{"formula": "rutile SnO2", "sg": "P42/mnm", "case": "-1% biaxial strain in the (110) plane", "observed": "unstrained SnO2 (rutile, P42/mnm): highest zone-centre phonon = 779.2 cm⁻¹ (powder, Raman)", "xc": "PBEsol", "remark": "without LO-TO splitting", "ω_max(Γ) [1/cm]": 754}
{"formula": "IrAl7", "sg": "Cmmm, orthorhombic", "xc": "r²SCAN", "remark": "without LO-TO splitting", "ω_max(Γ) [1/cm]": 385}
{"formula": "Ba3Tl2O6", "sg": "I4/mmm", "xc": "MACE-MPA-0 (machine-learned potential)", "remark": "without LO-TO splitting", "ω_max(Γ) [1/cm]": 459}
{"formula": "Sc2In2S", "sg": "R-3m, rhombohedral", "case": "[11-20] axis strained uniaxially by -1%", "xc": "PET-MAD-S 1.6 (machine-learned potential)", "remark": "without LO-TO splitting", "ω_max(Γ) [1/cm]": 355}